DFT results

| formula | space group | case | theory | remark | result | observed |
|---|---|---|---|---|---|---|
| Ga1 In1 N2 | R3m | - | PBE | - | volume 14.2 Å^3/atom | - |
| Cd1 Co2 Fe1 | Fm-3m | - | revPBE | - | net magnetic moment μ 1.39 Bohr magnetons per atom | - |
| cubic BaTiO3 | - | - | PBEsol | - | volume 12.5 Å^3/atom | volume = 13.61 Å³/atom (diffraction) |
| NbMoS4 | P-6m2 | - | PBE+D3(BJ) | - | volume 17.9 Å^3/atom | - |
| Ga3 In5 S3 Se5 | Pm | - | SevenNet-0+D3(BJ) (machine-learned potential) | - | bulk modulus 33 GPa | - |
| C3 Si1 | P-4m2 | - | GFN1-xTB (tight binding) | - | volume 8.2 Å^3/atom | - |
| O4 Si1 Ti1 | Fmmm | at 6 GPa | PBE | doubtful | length of lattice vector a 5.458 Å; unit cell dimension c 13.85 Å; average distance from the Ti site to its 4 nearest neighbors 1.780 Å | - |
| AgAlTe2 | Amm2 | at 2 GPa | LDA | - | density of electronic states g(E) within roughly 0.2 eV on either side of the Fermi level 0.235 states/eV per atom; average Fermi velocity 9.249 10⁵ m/s | - |
| rock-salt HfC | Fm-3m | at 3 GPa | PBEsol | - | volume 12.2 Å^3/atom | - |
| GeSi2N4 | P21/m | -1.5% biaxial strain in the (001) plane | GFN1-xTB (tight binding) | - | calculated band gap E_g 3.79 eV | - |
| C2 Mo1 Si1 | P3m1 | - | WC | doubtful: the average over energy may be far from the value at the Fermi level itself, and can even change the other way | density of electronic states g(E) within roughly 0.2 eV on either side of the Fermi level 0.321 states/eV per atom | - |
| S1 Se1 Zn2 | P-4m2 | +1.5% biaxial strain in the (110) plane | HSE06@PBE | - | calculated lowest direct bandgap 2.375 eV | - |
| S5 Sn4 Zn1 | I4/mmm | - | PBEsol | - | formation energy -0.45 eV/atom | - |
| Ga1 S1 Sb3 Se3 Te2 | Cm | - | PBE+D3(BJ) | - | theoretical density 5.850 g/cc; average distance from each atom to its closest neighbor 2.623 Å; length of lattice vector a 14.53 Å; lattice parameter b 3.909 Å; unit cell dimension c 9.732 Å; interaxial angle β in the conventional cell 99.86 deg | - |
| Ag1 Al1 Ni2 | P3m1 | -3.6% biaxial strain in the (10-10) plane | EAM (force field) | - | E(ε) − E(0) 19.58 meV atom⁻¹; average in-plane normal stress (+ tensile, − compressive) -6.255 GPa | - |
| Ge1 N8 Si5 | Pm | +0.75% biaxial strain in the (001) plane | PBE | - | maximum first-shell N–neighbour separation r_max 1.853 Å; (001) out-of-plane strain -0.540 % | - |